Simulation summary

At the EAM (force field) level, the Ti-Ni-Cu-Al compound TiNiCuAl (space group #216) shows a V/N of 14.2 A^3/atom.

At the DFT (PBEsol) level, ordered In0.75Ga0.25P (space group #115) shows a V/N of 24.0 A^3/atom.

According to r²SCAN+D3(BJ), VO2 (space group P63mc) has a V/N of 10.7 A^3/atom. In the lab, VO2 (P21/c) shows a volume of 9.84 Å³/atom (diffraction).

According to rVV10, aluminum bismuth selenide (AlBiSe) (space group #11) (uniaxial strain ∥ [010]: +2.4%) has a V/N of 30.9 A^3/atom.

According to r2SCAN meta-GGA, AlAu2InS2Se2 (space group #5) (-3% (010) biaxial strain) has a V/N of 24.3 A^3/atom.

According to SCAN+rVV10, BaS (space group R3m) has a V/N of 32.5 A^3/atom. Measurements on BaS (Fm-3m) find a volume of 32.58 Å³/atom (diffraction).

At the GFN1-xTB (tight binding) level, lead cadmium selenide (Pb6CdSe7) (space group #139) shows a V/N of 26.1 A^3/atom.

At the DFT (PBEsol) level, FHLu2O2 (space group #160) shows a V/N of 12.0 A^3/atom.

According to PET-OMat-S (machine-learned potential), ordered Sn0.25Ge0.75 (space group #31) has a V/N of 26.9 A^3/atom.

At the HSE06 hybrid DFT level, cesium potassium sodium antimonide (CsKNaSb) (space group #164) (uniaxial strain ∥ [11-20]: -4.5%) shows a V/N of 41.4 A^3/atom.

At the HSE06 hybrid DFT level, KNa2Au3SbP (space group R3m) (-0.8% biaxial strain in the (0001) plane) shows a V/N of 25.2 A^3/atom.

According to AFQMC, zinc blende beryllium selenide (space group #216) (at 5 GPa) has a V/N of 16.1 A^3/atom.

At the DFT-LDA level, the Hf-Cu-Al compound HfCu4Al3 (space group #123) shows a V/N of 13.3 A^3/atom.

At the MS1 level, Al2CNSc6 (space group #225) shows a V/N of 18.0 A^3/atom.

According to MACE-MPA-0 (machine-learned potential), the Co-Au-Sn compound CoAuSn2 (space group #164) has a V/N of 19.8 A^3/atom.

According to PBEsol+D3(BJ), hexagonal lanthanum sesquioxide has a V/N of 15.5 A^3/atom. As measured, La2O3 (Ia-3) has a volume of 18.62 Å³/atom (diffraction).

At the DFT (PBEsol) level, CaY3 (space group Pmm2) shows a V/N of 32.6 A^3/atom.

According to vdW-DF-cx, strontium zirconium titanium nitride (Sr2ZrTiN4) (space group #99) has a V/N of 15.5 A^3/atom.

At the r2SCAN meta-GGA level, Be4OS3 (space group #38) shows a V/N of 12.9 A^3/atom.

At the DFT (PBEsol) level, Al6As4BSb3 (space group #12) shows a V/N of 19.2 A^3/atom.

At the SCAN+rVV10 level, the Mg-Ir-Ga compound MgIr2Ga (space group #123) (+0.75% (100) biaxial strain) shows a V/N of 13.7 A^3/atom.

According to r2SCAN meta-GGA, the Sc-Ti-V-Ni compound Sc4TiVNi6 (space group #12) has a V/N of 14.8 A^3/atom.

At the CHGNet 0.3.0 (machine-learned potential) level, SrRh2As2 (space group I4/mmm) (+2.4% uniaxial strain along [001]) shows a V/N of 20.5 A^3/atom.

According to r2SCAN meta-GGA, ruthenium monoboride (space group #187) (+3.6% (11-20) biaxial strain) has a V/N of 10.6 A^3/atom.